RPBE run on cotunnite-type Br₂Pb (space group #62) finished: energy of formation = -0.97 eV per atom [experimental value: formation enthalpy = -278.7 kJ/mol (orthorhombic, 298 K)]
B3LYP run on SrHI3O9 (space group P21/c) finished: lattice constant a = 7.266 Å, lattice constant b = 16.639 Å, lattice constant c = 7.588 Å, cell angle β = 91.65 degrees
LAK run on V2AlC MAX phase (space group P63/mmc) finished: longitudinal speed of sound = 8.73 km/s, transverse speed of sound = 5.33 km/s, Debye temperature = 764 K [experimental value: longitudinal speed of sound = 7.989 km/s (polycrystal, ultrasonic speeds of sound), transverse speed of sound = 4.91 km/s (by ultrasonic pulse echo, on a polycrystal), Debye temperature = 696 K (polycrystal, from elastic constants, ultrasonic speeds of sound)]
MS2 run on rocksalt MnO (space group #225) finished: TO phonon at Γ = 222 cm⁻¹ [experimental value: zone-centre TO phonon = 268 cm⁻¹ (298 K, infrared absorption)]
PBE0 run on vacancy-ordered double perovskite Br₆Rb₂Te finished: computed least direct gap = 3.58 eV
MS2 run on Li2WO4 (space group R-3) finished: lattice constant a = 14.326 Å, lattice constant c = 9.541 Å [experimental value: a = 14.361, c = 9.602 Å (phenakite type, single crystal, X-ray diffraction)]
G₀W₀@HSE06 run on CsSc(SeO3)2 (space group Pnma), on the r2SCAN structure finished: computed least direct gap = 7.59 eV [experimental value: optical gap = 5.2 eV (298 K, UV-vis diffuse reflectance)]
DFT-LDA run on rocksalt EuO finished: spin moment of Eu = 6.46 μB [experimental value: ordered moment = 6.9 μB (rock salt, for Eu)]
rVV10 run on 1T-TiSe2 (space group P-3m1) (remark: without LO-TO splitting) finished: top optical phonon = 279 cm⁻¹
HSEsol run on rocksalt AsTm (space group #225) finished: volume = 22.7 Å³ per atom [experimental value: volume = 23.28 Å³/atom (diffraction)]
revPBE+D3 run on rocksalt EuS finished: energy of formation = -2.32 eV per atom [experimental value: formation enthalpy = -443.5 kJ/mol, or -2.298 eV/atom (rock-salt, 298 K)]
HSE06 hybrid DFT run on tetragonal RhSn₂ (space group #140) finished: volume = 19.5 Å³ per atom [experimental value: volume = 19.25 Å³/atom (diffraction)]